AlSb3O6 in Cmc2_1 | HSE06 | theoretical least direct gap: 4.11 eV
TlLaP2S6 in P2_1/c | HSE06 | theoretical least direct gap: 3.73 eV | theoretical band gap with spin-orbit coupling: 3.58 eV | density: 3.92 g/cm³ | energy above competing phases: -17 meV/atom
Ag2CdSnTe3S in P1 | HSE06 | theoretical least direct gap: 0.92 eV
Ag2InGaTe4 in I-4 | HSE06 | theoretical least direct gap: 1.13 eV [lab value: AgGa0.5In0.5Te2 (alloy, I-42d): band gap 1.12 eV (film, 295 K, optical absorption edge)]
Ba5OS4 in I4 | HSE06 | theoretical least direct gap: 3.34 eV | theoretical band gap with spin-orbit coupling: 3.20 eV
CaMn3(P2O7)2 in P21/c | HSE06 | theoretical least direct gap: 5.39 eV
Ca5Al2Sb6 in Pbam | HSE06 | theoretical least direct gap: 0.65 eV | theoretical band gap with spin-orbit coupling: 0.57 eV | density: 4.29 g/cm³ | energy above competing phases: -15 meV/atom [lab value: optical gap 0.65 eV (Ca5Ga2As6 type, optical absorption), density 4.26 g/cm³ (Ca5Ga2As6 type, single crystal, directly measured density, not X-ray)]
zinc-blende GaP in F-43m | HSE06 | theoretical least direct gap: 2.87 eV | theoretical band gap with spin-orbit coupling: 2.22 eV [lab value: smallest direct gap 2.78 eV (zincblende, 300 K), band gap 2.26 eV (approximate)]
CsHgBr3 in C2/c | HSE06 | theoretical least direct gap: 2.21 eV [lab value: CsHgBr3 (trigonal noncentrosymmetric, P32): band gap 3.0 eV (powder, UV-vis diffuse reflectance)]
Al2SnO5 in Cmcm | r2SCAN0 | theoretical least direct gap: 6.64 eV | theoretical band gap with spin-orbit coupling: 6.52 eV | density: 4.90 g/cm³ | energy above competing phases: 106 meV/atom
Na5PS4F2 in Amm2 | HSE06 | theoretical least direct gap: 3.74 eV
petedunnite (CaZnSi2O6) | HSEsol | theoretical least direct gap: 6.36 eV | density: 3.93 g/cm³ | energy above competing phases: 15 meV/atom